Calculated properties

[PBE] SnSiO4 (space group Cmmm): low-frequency dielectric constant = 14.3
[PBE] zinc-blende gallium mononitride (space group F-43m): low-frequency dielectric constant = 11.0; vs expt.: static permittivity 9.4 (zincblende, 300 K)
[PBE] trilithium nitride (space group P6/mmm) (remark: doubtful): low-frequency dielectric constant = 11.0; vs expt.: static permittivity 6 (along c, infrared reflectivity)
[PBE] ordered Mg0.5Zn0.5O (space group P3m1), -3% uniaxial strain along [0001]: low-frequency dielectric constant = 7.9
[PBE] K2CaC2O6 (space group R-3m), -0.5% biaxial strain in the (0001) plane: low-frequency dielectric constant = 7.4
[PBE+D3(BJ)] rhombohedral antimony(III) iodide, +3% biaxial strain in the (0001) plane, other dimensions held: low-frequency dielectric constant = 16.3; vs expt.: unstrained SbI3 (R-3): static permittivity 9.1 (293 K, at 375 MHz)
[PBEsol] rutile germanium(IV) oxide (space group P4_2/mnm), +0.8% uniaxial strain along [100]: low-frequency dielectric constant = 14.1; vs expt.: unstrained GeO2 (P42/mnm): static permittivity 14.5 (single crystal, in the basal plane, infrared reflectance)
[PBE] LaAgO2 (space group P6_3/mmc), at 10 GPa: low-frequency dielectric constant = 10.5
[r2SCAN] YSc2InN4 (space group I-4m2), +1.5% biaxial strain in the (001) plane (remark: doubtful): low-frequency dielectric constant = 117.8
[PBEsol] Al3PAsSb (space group Cm), +1.5% biaxial strain in the (001) plane (remark: doubtful): low-frequency dielectric constant = 12.3
[PBE+D3] wurtzite lithium chloride, +4.5% shear strain between [0001] and [11-20]: low-frequency dielectric constant = 4.6; vs expt.: unstrained LiCl (NaCl type, Fm-3m): static permittivity 11.05
[PBE+D2] antifluorite dilithium selenide: low-frequency dielectric constant = 7.0
[PBEsol] yttrium(III) fluoride (space group Pm-3m), started as R32: low-frequency dielectric constant = 6.3; vs expt.: YF3 (Pnma): static permittivity 8.573 (along a, 295 K, polarized infrared reflectance)
[PBEsol] Zn3SeTe2 (space group Imm2) (remark: doubtful): low-frequency dielectric constant = 11.4
[PBEsol] Ba2ZrSnO6 (space group P4/mmm): low-frequency dielectric constant = 30.6
[PBEsol] gallium monophosphide (space group R-3m), +1.2% biaxial strain in the (0001) plane (remark: doubtful): low-frequency dielectric constant = 14.0; vs expt.: unstrained GaP (zinc blende, F-43m): static permittivity 11.11 (300 K)
[LDA] KLi2BN2 (space group I4/mmm), +1.5% biaxial strain in the (110) plane: low-frequency dielectric constant = 12.4
[PBE] tausonite (strontium titanium trioxide), on the lattice of CaTiO3: low-frequency dielectric constant = 828.4; vs expt.: unstrained SrTiO3 (cubic, Pm-3m): static permittivity 300
[LDA] tetragonal YOCl (space group P4/nmm), +2.25% shear strain between [001] and [100]: low-frequency dielectric constant = 15.0
[PBEsol] TiSnO4 (space group F-43m): low-frequency dielectric constant = 4.8
[PBEsol] GeSiN2O (space group P2_1), -1.5% biaxial strain in the (010) plane: low-frequency dielectric constant = 6.8
[PBEsol] Ti2Pt2GeSi (space group P-4m2), +1.5% biaxial strain in the (001) plane (remark: doubtful): low-frequency dielectric constant = 24.0
[r2SCAN] cubic perovskite CsCdF3 (space group Pm-3m): low-frequency dielectric constant = 8.0
[PBEsol] zinc-blende cadmium monosulfide (remark: doubtful): low-frequency dielectric constant = 9.9; vs expt.: CdS (P63mc): static permittivity 10
[r2SCAN] ordered Hf0.75Zr0.25O2 (space group P-42m) (remark: doubtful: two programs disagree under PBEsol): low-frequency dielectric constant = 95.0
[PBE] HgZnSiS4 (space group I-4): low-frequency dielectric constant = 12.4
[PBE] calcium metaantimonate (space group P-31m), on the lattice of PbSb2O6: low-frequency dielectric constant = 13.7
[PBE] Ge3Si3N8 (space group P-6), +1% biaxial strain in the (0001) plane: low-frequency dielectric constant = 9.2
[r2SCAN] zinc-blende beryllium monosulfide (space group F-43m), -1% uniaxial strain along [001]: low-frequency dielectric constant = 7.0
[PBEsol] SrGeTi2O6 (space group P4mm): low-frequency dielectric constant = 65.9
[PBE] YGaN2 (space group R-3m): low-frequency dielectric constant = 62.5
[PBE] cubic potassium tetrahydridoborate (space group F-43m), +1% uniaxial strain along [110]: low-frequency dielectric constant = 5.3